First-principles data

With DFT-r2SCAN, we obtain for HoPdSn (Pnma) a mean atomic volume of 21.7 Å³ per atom. In the lab, it shows a volume of 21.37 Å³/atom (diffraction).
Calculations on CdCu4S8Sn2Zn (P-42m, No. 111) with DFT-r2SCAN yield a mean atomic volume of 20.5 Å³ per atom.
Calculations on Li2Mn2C12O12·2H2O (P2_1/c, No. 14) with DFT-r2SCAN yield a mean atomic volume of 11.0 Å³ per atom.
Calculations on NbMo2O8 (P-3m1) with DFT-r2SCAN yield a mean atomic volume of 16.1 Å³ per atom.
Calculations on calcium zirconium borate (R-3, No. 148) with r2SCAN+rVV10 yield a mean atomic volume of 11.2 Å³ per atom.
Calculations on B3Cr2 (Cmcm, No. 63) with DFT-r2SCAN yield a mean atomic volume of 8.0 Å³ per atom. Experimentally, B3Cr2 (Cmcm) has a volume of 8.10 Å³/atom (diffraction).
With DFT-r2SCAN, we obtain for honeycomb lithium iridate a mean atomic volume of 8.9 Å³ per atom.
With DFT-r2SCAN, we obtain for schafarzikite-type MgO4Sb2 a mean atomic volume of 15.4 Å³ per atom.